ThCr2Si2-type Co2TlS2 by vdW-DF-cx => average DOS within approximately ±0.2 eV of the Fermi level 0.716 states/eV per atom, spin polarization P close to the Fermi level 19.70 %, maximum site-projected spin moment 0.732 μB [expt.: ordered moment 0.82 μB (for Co, saturated moment per Co)]
PtCu2 (P-3m1) by DFT-PBEsol => average DOS within approximately ±0.2 eV of the Fermi level 0.339 states/eV per atom, Fermi-surface average of vF 8.595 10⁵ m/s
Li6CdZn (R-3m), -3.6% biaxial strain in the (0001) plane by DFT-PBEsol => average DOS within approximately ±0.2 eV of the Fermi level 0.411 states/eV per atom, strain energy 8.736 meV/atom, average in-plane normal stress (+ tensile, − compressive) -2.284 GPa
Hf2CoNi2Si4 (Imm2), at a pressure of 10 GPa by SCAN => average DOS within approximately ±0.2 eV of the Fermi level 0.411 states/eV per atom
Pb2CoZnS4 (P4/mmm) by BLYP => average DOS within approximately ±0.2 eV of the Fermi level 0.559 states/eV per atom, spin polarization P close to the Fermi level -72.45 %, maximum site-projected spin moment 1.361 μB
VPtS4 (P2/m) by DFT (LDA) => average DOS within approximately ±0.2 eV of the Fermi level 0.429 states/eV per atom, spin polarization P close to the Fermi level 72.15 %, maximum site-projected spin moment 1.042 μB
Ti3TlC (Pm-3m), on the lattice of Ti3AlC by DFT-PBE => average DOS within approximately ±0.2 eV of the Fermi level 0.789 states/eV per atom
Cr2VAs2I2 (C2/m) by DFT-PBEsol => average DOS within approximately ±0.2 eV of the Fermi level 0.402 states/eV per atom, spin polarization P close to the Fermi level 45.45 %, maximum site-projected spin moment 2.925 μB
SrVO2Se (P4/mmm) by revPBE => average DOS within approximately ±0.2 eV of the Fermi level 0.454 states/eV per atom
Ag2CuSn (P-6m2), at a pressure of 4 GPa by DFT-r2SCAN => average DOS within approximately ±0.2 eV of the Fermi level 0.303 states/eV per atom
LaFeO3 (Pm-3m) by MS2 => average DOS within approximately ±0.2 eV of the Fermi level 0.733 states/eV per atom, spin polarization P close to the Fermi level -100 %, maximum site-projected spin moment 0.849 μB [expt.: LaFeO3 (orthorhombic perovskite, Pnma): ordered moment 4.4 μB (for Fe, neutron diffraction)]
marcasite CrSb2 by vdW-DF-C09 (remark: not the ground state) => average DOS within approximately ±0.2 eV of the Fermi level 0.625 states/eV per atom, spin polarization P close to the Fermi level -76.87 %, maximum site-projected spin moment 2.038 μB [expt.: ordered moment 1.94 μB (marcasite, for Cr, neutron diffraction)]
MgSn2CdS4 (Cmmm), at a pressure of 2 GPa by DFT-PBE => average DOS within approximately ±0.2 eV of the Fermi level 0.147 states/eV per atom
NiPtAl6 (P-6m2) by PW91 => average DOS within approximately ±0.2 eV of the Fermi level 0.489 states/eV per atom
delta-WN (P-6m2) by DFT-PBE => average DOS within approximately ±0.2 eV of the Fermi level 0.527 states/eV per atom, Fermi-surface average of vF 6.931 10⁵ m/s, Hill shear modulus 163.7 GPa, Young's modulus (Voigt–Reuss–Hill average) 429.3 GPa, single-crystal elastic constant C11 645.7 GPa, single-crystal elastic constant C12 193.0 GPa [expt.: WN (phase not stated): Young's modulus 390 GPa (single crystal)]
TaWC2 (P4/mmm), +2.4% equibiaxial strain in (100) by DFT-r2SCAN => average DOS within approximately ±0.2 eV of the Fermi level 0.416 states/eV per atom, Fermi-surface average of vF 8.027 10⁵ m/s, average in-plane normal stress (+ tensile, − compressive) 14.99 GPa
CaCu3Zn2 (Cmmm), -2% equibiaxial strain in (010) by WC => average DOS within approximately ±0.2 eV of the Fermi level 0.431 states/eV per atom, strain energy 7.582 meV/atom, average in-plane normal stress (+ tensile, − compressive) -3.754 GPa
WMo (Cmmm), -4.5% equibiaxial strain in (001) by revTPSS => average DOS within approximately ±0.2 eV of the Fermi level 0.534 states/eV per atom, Fermi-surface average of vF 8.044 10⁵ m/s, strain energy 124.4 meV/atom, average in-plane normal stress (+ tensile, − compressive) -30.20 GPa
KLaIrO4 (I4mm) by DFT-PBE => average DOS within approximately ±0.2 eV of the Fermi level 0.523 states/eV per atom
L11 NiCu (R-3m), at a pressure of 1.5 GPa by DFT-PBEsol => average DOS within approximately ±0.2 eV of the Fermi level 0.856 states/eV per atom, Fermi-surface average of vF 3.485 10⁵ m/s
KGdCr2O6 (P4/mmm) by DFT-PBE => average DOS within approximately ±0.2 eV of the Fermi level 0.428 states/eV per atom, spin polarization P close to the Fermi level 99.98 %, maximum site-projected spin moment 6.791 μB
CaSrRu2O6 (Imm2) by revPBE => average DOS within approximately ±0.2 eV of the Fermi level 0.450 states/eV per atom, spin polarization P close to the Fermi level -55.75 %, maximum site-projected spin moment 1.278 μB
W2Si3C5 (P3m1) by revTPSS => average DOS within approximately ±0.2 eV of the Fermi level 0.346 states/eV per atom
Ti2N (P-3m1), cell parameters taken from Ti2O by MS2 => average DOS within approximately ±0.2 eV of the Fermi level 0.954 states/eV per atom, Fermi-surface average of vF 2.298 10⁵ m/s
ZnCo2Ge (Fm-3m), on the lattice of MnCo2Ge by DFT-r2SCAN => average DOS within approximately ±0.2 eV of the Fermi level 0.493 states/eV per atom, Fermi-surface average of vF 5.170 10⁵ m/s, spin polarization P close to the Fermi level 23.63 %, maximum site-projected spin moment 0.591 μB
TaNiSi (F-43m) by DFT-PBEsol => average DOS within approximately ±0.2 eV of the Fermi level 0.720 states/eV per atom, Fermi-surface average of vF 3.859 10⁵ m/s, Hill shear modulus 79.33 GPa, Young's modulus (Voigt–Reuss–Hill average) 210.5 GPa, single-crystal elastic constant C11 305.4 GPa, single-crystal elastic constant C12 151.5 GPa
PtGeO2 (R-3m) by DFT-r2SCAN => average DOS within approximately ±0.2 eV of the Fermi level 0.372 states/eV per atom, Fermi-surface average of vF 4.814 10⁵ m/s
PtCuAl4 (P4/mmm), at a pressure of 2.5 GPa by DFT-PBEsol => average DOS within approximately ±0.2 eV of the Fermi level 0.352 states/eV per atom
hcp Ni (P63/mmc), +1.6% uniaxial strain along [1-100] by DFT-PBEsol => average DOS within approximately ±0.2 eV of the Fermi level 2.034 states/eV per atom, spin polarization P close to the Fermi level -83.41 %, maximum site-projected spin moment 0.644 μB, strain energy 2.278 meV/atom, uniaxial stress (tension positive) 4.224 GPa [expt.: unstrained Ni (Fm-3m): ordered moment 0.6 μB (for Ni, reduced to saturation at 0 K)]
FeB-type MnB by LDA (VWN) => average DOS within approximately ±0.2 eV of the Fermi level 0.729 states/eV per atom, spin polarization P close to the Fermi level 27.90 %, maximum site-projected spin moment 1.669 μB
RhAl3 (R-3m) by AM05 => average DOS within approximately ±0.2 eV of the Fermi level 0.450 states/eV per atom, Fermi-surface average of vF 5.986 10⁵ m/s
HfZrSe3Te (P3m1), -1.5% equibiaxial strain in (0001) by MS2 => average DOS within approximately ±0.2 eV of the Fermi level 0.185 states/eV per atom